Computed values

## ZnCaO₂ [P6̄m2, #187]
r2SCAN meta-GGA results
volume: 13.9 Å³/atom

## ordered Sn₀.₅Ge₀.₅Se [R3̄m, #166]
DFT (PBEsol) results
volume: 23.8 Å³/atom

## AsMn2SbO6 [R3m], -3% biaxial strain in the (0001) plane
PET-OMat-S (machine-learned potential) results
volume: 13.1 Å³/atom

## W3O8 [Cmmm], -1.5% biaxial strain in the (001) plane
DFT (PBE) results
volume: 11.3 Å³/atom

## Ti₄Mo₃N₇ [C2/m, #12]
PET-OMAD-S (machine-learned potential) results
volume: 9.6 Å³/atom

## ordered MoS₁.₅Se₀.₅ [P3̄m1, #164]
GFN1-xTB (tight binding) results
remark: doubtful: it relaxed to a cell whose proportions differ from the given one's by over 8%
volume: 18.5 Å³/atom

## ZrGeSi2O8 [Imm2]
DFT (PBE) results
volume: 9.9 Å³/atom

## hcp Mn [P63/mmc]
DFT (PBE) results
volume: 10.6 Å³/atom
measured: Mn (I-43m): volume 12.20 Å³/atom (diffraction)

## TaVLaO₆ [P312, #149]
DFT (PBE) results
volume: 13.6 Å³/atom

## In₉ScLa₂ [P3̄m1, #164]
PET-OMAD-S (machine-learned potential) results
volume: 24.6 Å³/atom

## Ti₂SrBaO₆ [Fm3̄m, #225], at 5 GPa
SevenNet-l3i5 (machine-learned potential) results
volume: 12.4 Å³/atom

## hexagonal close-packed Y
r2SCAN meta-GGA results
volume: 33.5 Å³/atom
measured: volume 33.18 Å³/atom (diffraction)

## Ga₃PAs₂ [P3m1, #156]
DFT-LDA results
volume: 21.6 Å³/atom

## MgPbS₂ [P3m1, #156]
rev-vdW-DF2 results
volume: 28.1 Å³/atom

## SiC3 [P-4m2], +4.5% biaxial strain in the (001) plane
DFT (PBEsol) results
volume: 8.5 Å³/atom

## TiZrBa₂O₆ [P4/mmm, #123], -3% biaxial strain in the (110) plane
SevenNet-0+D3(BJ) (machine-learned potential) results
volume: 13.5 Å³/atom